crystal	space group	system	experiment	theory	remark	computed E_g [eV]
Be2HgZn3S6	P3m1	-	-	PBEsol	-	0.97
HgCd3S2Se2	P3m1, trigonal	-	-	HSE06	-	1.23
BaSr2MgGe2O8	P-3m1, trigonal	-1.5% biaxial strain in the (0001) plane	-	GLLB-SC	-	6.87
TaNbRu2Co2	Imm2	-	-	r²SCAN	-	0.00
TaNiAl2	Fm-3m	-	-	PBE	-	0.00
Co5Pt3Ni2	P4/mmm	-	-	AM05	-	0.00
Na2Zn2CSe	P4mm, tetragonal	-2.4% uniaxial strain along [001]	-	HSE06@PBE	-	1.32
cubic barium titanate	Pm-3m, cubic	+2% uniaxial strain along [111]	unstrained BaTiO3 (Pm-3m): band gap 3.41 eV (thermal gap from high-temperature equilibrium conductivity (above 600 C), conductivity minimum vs PO2)	GW (G0W0 from PBE)	-	2.82
Sr2CaMoO6	Fm-3m, cubic	-	Sr2CaMoO6 (P21/c): band gap 2.7 eV (powder, diffuse reflectance)	HSE06	-	3.42
ordered Hf0.5Ti0.5O2	Pmmn, orthorhombic	at 8 GPa	Hf0.5Ti0.5O2 (orthorhombic, Pbcn): optical gap 3.42 eV (nanostructure, nanocrystalline sputtered film, allowed indirect transition, optical transmission)	PBEsol	-	2.27
CdSnF6	R-3, rhombohedral	-	-	PBEsol	-	3.93
BiSbS3	-	two-dimensional (2D) nanosheet	-	HSE06@PBE	-	1.20
Hf2ZrSnO8	R3m	-	-	HSE06	-	3.92
Li4AuCuSb2	R3m, rhombohedral	+1% biaxial strain in the (0001) plane	-	PBEsol	-	0.00
3C-silicon carbide	F-43m, cubic	-	band gap 2.36 eV (3C, approximate)	HSE06@PBE	-	2.26
GaAl3N4	Pm	-	GaAl3N4 (alloy, P63mc): band gap 5.2 eV (film, doped, 295 K, photoluminescence)	HSE06@PBE	-	4.90
SnSi7	Pm	+1% biaxial strain in the (001) plane	-	RPBE	-	0.19
WMo2VS8	Pmm2, orthorhombic	+4.5% biaxial strain in the (001) plane, other dimensions held	-	GFN1-xTB (tight binding)	-	0.00
In4NP3	R3m, rhombohedral	-1% uniaxial strain along [1-100]	-	r²SCAN	-	0.00
RbLaAsCl	R3m, rhombohedral	-	-	PBE0@PBE	-	3.34
wolframite nickel tungstate	-	+3% uniaxial strain along [100]	unstrained NiWO4 (monoclinic wolframite, P2/c): band gap 3.0 eV (powder, 300 K, optical absorption)	r²SCAN	not the ground state	1.76
PdNiIn2Sn4	P-3m1, trigonal	-	-	PBEsol	-	0.00
ordered HfSe1.5S0.5	-	two-dimensional (2D) nanosheet	-	HSE06@PBE	-	1.33
epsilon-Cu3Sn	Pmmn, orthorhombic	-1% uniaxial strain along [001]	unstrained Cu3Sn (Cmcm): band gap 0 eV (metallic, no gap)	PBEsol	-	0.00
MgZn5O6	P3m1, trigonal	-1% biaxial strain in the (0001) plane	-	PBEsol	-	0.92
NbCoAl	Amm2, orthorhombic	-1% uniaxial strain along [010]	-	PBEsol	-	0.00
YLiTi2O6	Pmn21, orthorhombic	-	-	r²SCAN	-	3.28
mercury telluride	P3221, trigonal	at 2 GPa	HgTe (phase not stated) at ambient pressure: band gap 0.0 eV (zero-gap material)	r²SCAN	-	0.63
ordered Cd0.5Zn0.5S	R3m, rhombohedral	-	-	HSE06+D3(BJ)	-	2.36
Bi2MnGeTe5	P3m1, trigonal	-	-	LDA (VWN)	-	0.38
ordered HgS0.8Se0.2	I-4m2, tetragonal	-	-	PBE0	-	0.51
Ni6BSn2	P-62m, hexagonal	-	-	PBE	-	0.00